palladium tetrafluoride (space group No. 109), Ir dopant on a Pd site (Ir_Pd), 1 in 8 | SOGGA | total spin magnetic moment of the cell 1.001 μ_B | largest local magnetic moment (spin contribution) 0.695 μ_B
Ti2CrCN2 (space group I4mm) | r²SCAN (remark: not the ground state) | N(E) within ~0.4 eV of E_F 0.240 states/eV per atom | spin polarization near E_F -26.26 % | largest local magnetic moment (spin contribution) 2.389 μ_B
Co2Ni2GeSi3 (space group Fmm2), (110) surface, 11.0 Å film | HSE | calculated band-gap energy 0.00 eV
BaNiF4 (space group Cmc21) | r²SCAN | largest local magnetic moment (spin contribution) 1.770 μ_B; vs measured: ordered moment = 2 μB (for Ni, approximate, moments along b)
CsNa2Bi (space group No. 59) | LDA | B_0 13 GPa
Sb2OSTe (space group C2/m) | SevenNet-0+D3(BJ) (machine-learned potential) | B_0 24 GPa
BeZn4S3Te2 (space group No. 160), (11-20)-oriented surface, 3.9 Å film | LDA (remark: doubtful: it includes the strain energy of another functional's geometry) | E_surf 0.28 J/m2
B2 VRu, Sb dopant on a Ru site (Sb_Ru), 1 in 16 | HSEsol | N(E) within ~0.4 eV of E_F 0.681 states/eV per atom
Sr2MoAlO6 (space group No. 225), neutral Sr-site vacancy (V_Sr), 40-atom cell | r²SCAN | N(E) within ~0.4 eV of E_F 0.261 states/eV per atom | spin polarization near E_F 70.98 % | total spin magnetic moment of the cell 2 μ_B | largest local magnetic moment (spin contribution) 0.329 μ_B
copper indium telluride (space group No. 31), (100)-oriented surface, 6.6 Å film | GGA-PBEsol | E_surf 0.33 J/m2
LaAuCuGa2 (space group P4/nmm), (110) surface, 6.5 Å film | r²SCAN+rVV10 | N(E) within ~0.2 eV of E_F 0.796 states/eV per atom
platinum monoboride (space group No. 69) | LAK | N(E) within ~0.4 eV of E_F 0.111 states/eV per atom
CsKTi2O12I2 (space group No. 5) | SevenNet-l3i5 (machine-learned potential) | mean atomic volume 17.2 Å³ per atom
Au4SiGeO6 (space group No. 1) | GGA-PBEsol | onset energy of strong light absorption (abs. coeff. 10/μm) 2.569 eV | reflectance R at λ = 589 nm 23.13 % | n at 589 nm 2.833 | k (589 nm) 0.220 | n at 193 nm 1.877 | k (193 nm) 1.159
4H-PbI2 (space group P63mc), sheet, 4 layers | HSE06@PBE | calculated band-gap energy 2.95 eV; vs measured: PbI2 (P63mc): optical gap = 2.58 eV (nanostructure, 3 layers, 3 nm, 4 K, exciton photoluminescence peak wavelength)
Mg5In6Al (space group Immm), neutral Mg-on-In antisite (next to 1 Al, 4 In and 7 Mg), 36-atom cell | r²SCAN | average outward movement of the atoms coordinating the defect site -0.016 angstrom | max. displacement of host atoms 0.108 angstrom